DFT results

- ordered Hf0.4Zr0.6N(100) surface (space group C2/m), 9.3 Å film: DFT (PBEsol) work function Φ 3.99 eV
- Hf2TiC3 (hafnium titanium carbide) (space group I4/mmm), (110) surface plane, 9.0 Å film: r2SCAN meta-GGA work function Φ 4.09 eV
- TaWS4, sheet: DFT (PBE) work function Φ 5.88 eV
- trigonal IrTe2(10-10) surface, 13.6 Å film: optB88-vdW work function Φ 4.89 eV [lab value: IrTe2 (P-3m1): work function 5.3 eV (single crystal, (001) face, 298 K, photoemission secondary-electron edge)]
- Heusler LuCu2In(110) surface (space group Fm-3m), 4.6 Å film: PBE+D3(BJ) work function Φ 3.63 eV
- TaWN2 (tantalum tungsten nitride) (space group Pmn2_1), (100) surface plane, 9.2 Å film: DFT (PBEsol) work function Φ 3.89 eV
- Ge3C (space group P3m1), (11-20) surface, 5.5 Å film: DFT-LDA (remark: doubtful) work function Φ 4.24 eV
- Zr2CS MAX phase(11-20) surface (space group P6_3/mmc), 5.1 Å film: r2SCAN meta-GGA work function Φ 3.25 eV
- intermetallic PdAuSn8(100) surface (space group C222), 13.2 Å film: DFT (PBEsol) work function Φ 4.23 eV
- BiSbSeTe2, Cd dopant on a Bi site in a sheet, 1 in 4: PBE+D3 (remark: doubtful) work function Φ 5.19 eV
- alpha-MoSi2(110) surface (space group I4/mmm), 9.0 Å film: vdW-DF-C09 work function Φ 4.21 eV [lab value: MoSi2 (I4/mmm): work function 4.73 eV]
- rock-salt YBi (space group Fm-3m), (001) surface, 18.7 Å film: DFT (PBEsol) work function Φ 4.12 eV
- LuNiP (lutetium nickel phosphide) (space group F-43m), (110) surface plane, 10.2 Å film: DFT-LDA work function Φ 3.79 eV
- Ni, slab model of the (001) surface, about 9 Å thick, with Pd for the outermost Ni: DFT (PBEsol) work function Φ 5.23 eV
- CoNiAs2 (space group P-3m1), (11-20) surface, 5.4 Å film: r2SCAN meta-GGA work function Φ 5.03 eV
- intermetallic NbMn, slab model of the (010) surface, about 11 Å thick ({110} on the underlying cubic axes), with V for the outermost Mn: DFT-LDA work function Φ 4.49 eV